DFT results

Formula, Space group, Case, Method, Result, expt.
ordered Cs0.5Rb0.5Bi, "P2_1, No. 4", -, r²SCAN, formation energy -0.51 eV/atom, -
LiInGa2, "P4/mmm, No. 123", -, r²SCAN, net magnetic moment 0.00 μB/atom, -
NaNbO2, "P6_3/mmc, No. 194", -, HSE06, volume 10.8 Å³/atom, volume 11.01 Å³/atom (diffraction)
Cs2W3Mo3Se6, "P-6, No. 174", temperature: 300, "Boltzmann equation in PET-MAD, on a structure that the potential relaxed and DFT didn't", share of the lattice thermal conductivity that is tunnelling between modes at 300 K by the Boltzmann equation in a learned potential 3.45 %; share of the heat-carrying phonons' scattering that is by four-phonon collisions at 300 K by the Boltzmann equation in a learned potential 13.7 %; free path beyond which half of the heat is carried at 300 K by the Boltzmann equation in a learned potential 15.0 nm; lattice thermal conductivity along a at 300 K by the Boltzmann equation in a learned potential 0.45 W/(m K); lattice thermal conductivity along b at 300 K by the Boltzmann equation in a learned potential 0.45 W/(m K); lattice thermal conductivity along c at 300 K by the Boltzmann equation in a learned potential 4.71 W/(m K), -
Cs3AsTe3, "P2_1/c, No. 14", (120) surface plane, r2SCAN+rVV10, surface energy 0.25 J/m2, -
CdGe2Se2, "P-3m1, No. 164", (01-11) surface plane, r²SCAN, surface energy 0.50 J/m2, -
FeCoSi4, "R-3m, No. 166", -, r²SCAN, bulk modulus 176 GPa, -
Ca2PbZr3O9, "Pnma, No. 62", -, r²SCAN, calculated band gap 3.88 eV, -
ScHfCu2, "Fm-3m, No. 225", (111) surface plane, r²SCAN, surface energy 1.68 J/m2, -
LiGa2TaN4, "Pc, No. 7", -, r²SCAN, "electronic permittivity 5.41; lowest optical vibration at Γ 108 cm⁻¹; highest vibration at Γ, with the longitudinal shift 846 cm⁻¹; mean frequency of the polar vibrations 427 cm⁻¹", -
AgAlSe2, "P2_12_12_1, No. 19", -, r²SCAN, formation energy -0.73 eV/atom, -
WSeS, "P-6m2, No. 187", -, r2SCAN+D4, net magnetic moment 0.00 μB/atom, -
ScZr4Os5, "C2/m, No. 12", -, r²SCAN, calculated band gap 0.00 eV, -
PtZr2Se6, "P-31m, No. 162", -, r2SCAN+rVV10, "hole mass in the heaviest direction 4.36 mₑ; holes' distance to the next band at their edge 0.00 eV; holes' least distance to the next band, among the states near their edge 0.00 eV; distance from the holes' edge to the other spin's 0.00 eV", -
SnIrTe, "P2_13, No. 198", -, r2SCAN+rVV10, net magnetic moment 0.00 μB/atom, -
Nb8CuCd, "P4mm, No. 99", -, r²SCAN, shear modulus 32 GPa; Young's modulus 91 GPa, -
Sn5PoTe4, I4mm, -, r2SCAN+rVV10, formation energy -0.25 eV/atom, -
Mg3MoO2N2, "P6_3/mmc, No. 194", -, r²SCAN, volume 9.4 Å³/atom, -
Ba6CeO8, "Fm-3m, No. 225", -, r²SCAN, net magnetic moment 0.00 μB/atom, -
Mg2CdCl6, P-31m, (0001) surface, r2SCAN+rVV10, ionization energy 8.31 eV, -
Mg4HfN4, "Cmcm, No. 63", -, r²SCAN, "electrons' distance to the next band at their edge 1.81 eV; holes' least distance to the next band, among the states near their edge 0.04 eV; hole mass in the lightest direction 0.91 mₑ; hole mass in the heaviest direction 6.37 mₑ; distance from the holes' edge to the other spin's 0.00 eV; holes' distance to the next band at their edge 0.33 eV", -
LuAlGeO5, "Pbam, No. 55", -, HSE06, calculated band gap 5.73 eV, -
LaCeAl2O6, "R32, No. 155", -, r²SCAN, formation energy -3.59 eV/atom, -
CuMg2Se6, "P2_1/c, No. 14", -, r2SCAN+rVV10, net magnetic moment 0.00 μB/atom, -
pyrochlore Pt2In2O7, -, temperature: 300, Boltzmann equation in r2SCAN, "mean lattice thermal conductivity in r2SCAN at 300 K 15.2 W/(m K); lattice thermal conductivity in its worst direction at 300 K by the Boltzmann equation in r2SCAN 15.23 W/(m K); ratio of the best direction's lattice thermal conductivity to the worst's at 300 K by the Boltzmann equation in r2SCAN 1.00; mean width of the phonons, as a share of their frequency, at 300 K by the Boltzmann equation in r2SCAN 1.20 %; share of the lattice thermal conductivity that is tunnelling between modes at 300 K by the Boltzmann equation in r2SCAN 3.00 %", -
MoRu3B8, "Pmm2, No. 25", spin-orbit: if heavy, isotropic Eliashberg theory in r2SCAN, "superconducting temperature by isotropic Eliashberg theory in r2SCAN, with any correction for spin-orbit coupling 0.0 K", -
Te8S, "C2, No. 5", "temperature: 300, bands: hse06, carriers: holes, doping: 19", strained cells' stresses (r2SCAN+rVV10), "longitudinal modulus, as AMSET was given it 42 GPa", -
Li5Sc4NbRh4CdSn5, "Cm, No. 8", -, r2SCANh, net magnetic moment 0.00 μB/atom, -
BaLaAlTiO6, "F-43m, No. 216", -, HSE06, calculated band gap 4.52 eV, -
Zn3GaSbTe3, "Pmm2, No. 25", -, r2SCAN+rVV10, bulk modulus 52 GPa, -
Sc2RhIr, "P4/mmm, No. 123", -, PBEsol, formation energy -1.01 eV/atom, -
BiRhS, "P2_13, No. 198", -, r2SCAN+rVV10, shear modulus 69 GPa; Young's modulus 175 GPa, -